HfIrGe (Pnma): theory against experiment

### Band gap
| source | value | notes |
|---|---|---|
| BEEF-vdW | 0.00 eV | calculated |
| DFT (PBE) | 0.00 eV | calculated |
| hybrid DFT (HSE06) | 0.00 eV | calculated |
| DFT (PBEsol) | 0.00 eV | calculated |
| DFT (r2SCAN) | 0.00 eV | calculated |
| r²SCAN+D3(BJ)+SOC | 0.00 eV | calculated |
| HSEsol | 0.00 eV | calculated |
| DFT-LDA | 0.00 eV | calculated |
| expt. | 0 eV | a metal, no gap |

### Debye temperature
| source | value | notes |
|---|---|---|
| DFT (r2SCAN) | 331 K | calculated |
| expt. | 301 K | polycrystal, calorimetric, T^3 term of low-temperature specific heat |